Calculated properties

## CsNaO8I2 [R-3m]
DFT (PBEsol) results
remark: doubtful
formation energy per atom: -0.8 eV atom⁻¹

## HgP2Rb4 [R-3m], on the lattice of K4HgP2
DFT (PBEsol) results
lowest optical phonon frequency at Γ (imaginary shown as negative): 39.93 cm^-1

## AgBiPCl, sheet, +1% biaxial strain in its plane
DFT-LDA results
remark: doubtful
E_vac − EF: 4.0 eV

## LuGa2AlO6 [Cm], -3% biaxial strain in the (001) plane
PET-OMAD-S (machine-learned potential) results
volume: 11 Å³ per atom

## WMoO6 [Pc], +3.6% shear strain between [001] and [010]
DFT (PBE) results
calculated direct band gap: 1.302 eV

## ordered CdS0.8Se0.2 [R3m]
DFT-LDA results
calculated Eg: 0.8 eV

## Ag2BiLi4Sb [P4/nmm]
DFT (PBEsol) results
calculated Eg: 0.0 eV

## δ-NTa [Fm-3m]
DFT-LDA results
remark: without LO-TO splitting
ω_max(Γ): 420 cm^-1

## B2O6PbSn [R-3]
r2SCAN meta-GGA results
remark: doubtful: it includes the strain energy of another functional's geometry
formation energy per atom: -2.2 eV atom⁻¹

## BiO3Sc [R3m]
DFT (PBEsol) results
me*: 0.44 m_0

## CdLi2S4Sn [I-42m]
PBEsol+D3 results
volume: 22 Å³ per atom
measured: CdLi2S4Sn (Pmn21): volume = 22.48 Å³/atom (296 K, diffraction)

## ordered GaTe0.25Se0.5S0.25 [P3m1], -3.6% biaxial strain in the (0001) plane
PBE+D3(BJ) results
lattice constant a: 3.676 angstrom
unit cell dimension c: 16.24 angstrom
density: 5.213 g/cc
average nearest-neighbor distance: 2.440 angstrom
d_min(S–first shell): 2.369 angstrom
longest S bond length in the first coordination shell: 2.369 angstrom